| Compound | Space group | Case | Theory | Remark | Highest phonon wavenumber at q = 0 (without LO–TO splitting) [1/cm] | experiment |
|---|---|---|---|---|---|---|
| HgO | P3221 | +2.4% uniaxial strain along [0001], other dimensions held | HSE06+D3 | without LO-TO splitting | 638 | - |
| Sc3Ru2Tl | P4/mmm | - | HSE06 | without LO-TO splitting | 326 | - |
| PdPtFeTa | I-4m2, tetragonal | - | PET-OMat-S (machine-learned potential) | without LO-TO splitting | 187 | - |
| Mg3BN3 | P4/mmm, tetragonal | - | vdW-DF3-opt1 | without LO-TO splitting | 1733 | - |
| GdAgGa2Al | I-4m2 | - | r2SCAN | without LO-TO splitting | 269 | - |
| CoRuTa | P63/mmc, hexagonal | P = 6 GPa | SG4 | without LO-TO splitting | 284 | - |
| CuAu-type InCuS2 | - | under biaxial strain of +3% in the (100) plane, other dimensions fixed | MACE-MPA-0 (machine-learned potential) | without LO-TO splitting | 262 | unstrained InCuS2 (I-42d): highest zone-centre phonon 328 cm⁻¹ (infrared spectroscopy) |
| chalcopyrite MgGeSb2 | - | - | PET-OMAD-S (machine-learned potential) | without LO-TO splitting | 253 | - |
| InSc4C2S | P-6m2, hexagonal | - | PET-MAD-S 1.6 (machine-learned potential) | without LO-TO splitting | 559 | - |
| InAgSe2 | R-3m, rhombohedral | -1.5% axial strain in the [1-100] direction | PBEsol | without LO-TO splitting | 166 | unstrained InAgSe2 (I-42d): highest zone-centre phonon 219 cm⁻¹ (single crystal, polarised far-infrared reflectivity at room temperature) |
| GaIn2PSb2 | P3m1, trigonal | - | PBEsol | without LO-TO splitting | 309 | - |
| InSnSb | F-43m | - | PET-OMat-S (machine-learned potential) | without LO-TO splitting | 97 | - |